TaSTe (R3m, rhombohedral), 2D form, thickness of 5 layers
functional: DFT-LDA
density of states within about 0.2 eV of the Fermi level: 0.728 states/eV per atom

ordered AlP0.6As0.4 (Imm2, orthorhombic), (100) surface plane, 7.9 Å thick layer
functional: rSCAN
ionization potential: 5.94 eV

SrFe2As2 (I4/mmm, tetragonal), neutral arsenic on the iron site, 25-atom supercell
functional: GGA-PBEsol
mean outward shift of the defect site's first shell of neighbours: 0.283 Å
largest shift of a host atom: 0.285 Å

MgZn3S2Se2 (P3m1), (11-20) surface, 6.0 Å film
functional: PET-OMat-S (machine-learned potential)
surface energy: 0.35 J/m²

Ni (Fm-3m), (001) surface, 6.9 Å film
functional: GGA-PBE
remark: doubtful: it includes the strain energy of another functional's geometry
surface energy: 2.20 J/m²
lab value: Ni (Fm-3m): mean surface energy = 2.28 J/m² (solid-vapor surface)

Mn2Fe2Pt5Ni7 (P2, monoclinic)
functional: GGA-PBE
remark: doubtful: it includes the strain energy of another functional's geometry
formation energy: -0.19 eV per atom

ordered TaAs0.5P0.5 (Imm2, orthorhombic), (010) surface plane, 6.8 Å thick layer
functional: SevenNet-l3i5 (machine-learned potential)
surface energy: 2.06 J/m²

Ti3ZrCrN5 (Cm)
functional: GGA-PBEsol
mean distance from Cr to its 6 nearest neighbours: 2.119 Å
mean distance from Zr to its 6 nearest neighbours: 2.171 Å

tetragonal HfO2
functional: GW (G0W0 from PBEsol)
computed band gap: 6.13 eV
lab value: HfO2 (P21/c): band gap = 5.9 eV

fluorite-type LuH2 (Fm-3m), Ta substituting for Lu, 1 in 8
functional: r2SCAN meta-GGA
density of states within about 0.4 eV of the Fermi level: 0.187 states/eV per atom

BiSbTe3, sheet
functional: DFT-LDA
computed widest gap near the Fermi level: 0.681 eV
computed gap between filled and empty levels: 0.681 eV

ordered In0.5Ga0.5AlO3 (R3, rhombohedral)
functional: MACE-MPA-0 (machine-learned potential)
volume: 10.0 Å³ per atom

LaLuF6 (P2/m)
functional: GGA-PBEsol
computed widest gap near the Fermi level: 6.511 eV
computed gap between filled and empty levels: 6.511 eV

CuZr2, (001)-oriented film, thickness ≈ 11 Å
functional: optB86b-vdW
density of states within about 0.2 eV of the Fermi level: 1.603 states/eV per atom

beta-GaN, carbon replacing nitrogen, 1 out of 16
functional: GGA-PBE
substitution energy: 3.31 eV

ordered CdS0.5Se0.5 (P3m1, trigonal), (11-20) surface plane, 8.4 Å thick layer
functional: PBE0@PBE
ionization potential: 6.96 eV